Computed values

C6Ta5Zr (P-3m1); r2SCAN meta-GGA; lattice constant a: 3.180 Å; lattice constant c: 15.61 Å
rutile iridium(IV) oxide, (001) slab, 7.9 Å film; WC; work function: 5.08 eV
Al2Ga3InN6 (Cm), neutral aluminum antisite on the gallium site (site 1 of 3), 36-atom cell; r2SCAN meta-GGA; mean outward shift of the defect site's first shell of neighbours: -0.049 Å; largest shift of a host atom: 0.055 Å
wurtzite indium mononitride, (11-20) slab, 7.1 Å film; r2SCAN+D3(BJ); electron affinity: 4.77 eV; vs lab value: InN (P63mc): electron affinity 5.8 eV (approximate)
NiPdSi2 (Pmc21), (010) slab, 17.5 Å film; PET-OMat-S (machine-learned potential); surface energy: 1.52 J/m2
GeCrTe3, sheet; HSE06 hybrid DFT (remark: doubtful: the step to a band edge, which was taken from another method's bands, may not hold here); electron affinity: 4.36 eV
ordered SnS1.5Te0.5 (P3m1), phosphorus-for-tellurium substitution, 1 in 4; PBE+D3(BJ); density of states within about 0.4 eV of the Fermi level: 0.207 states/eV per atom
S4SeTa2 (C2/m); PBE+D3(BJ); density of states within about 0.4 eV of the Fermi level: 0.330 states/eV per atom; energy of mixing from Ta2S5 and Ta2Se5 in the C2/m structure: -0.267 meV/atom
MoSeTe (P63mc); DFT-LDA; formation energy: -0.42 eV/atom
ordered PbS0.5Se0.25Te0.25 (P2/m); DFT (PBE); lattice constant a: 7.593 Å; lattice constant b: 4.382 Å; lattice constant c: 7.613 Å
ordered LiFeP0.5As0.5 (P4mm), magnesium-for-lithium substitution (next to 4 As, 4 Fe and 1 P), 6.25% Mg; DFT (PBE); density of states within about 0.4 eV of the Fermi level: 0.529 states/eV per atom
Ba2MoO8RuSr2 (Amm2); DFT-LDA; volume: 14.0 Å³/atom
Al2PAs (R3m), (11-20) surface, 15.8 Å film; HSEsol; ionization energy: 5.98 eV
rhombohedral Bi2Se3 (R-3m); PBEsol+D3; volume: 27.1 Å³/atom; vs lab value: volume 28.38 Å³/atom (diffraction)
TaNbN2 (Imm2), (100) surface, 8.8 Å film; DFT-LDA (remark: doubtful: it includes the strain energy of another functional's geometry); surface energy: 3.51 J/m2
ordered Hf0.25Zr0.75 (P63/mmc); PET-MAD-S 1.6 (machine-learned potential); formation energy: -0.01 eV/atom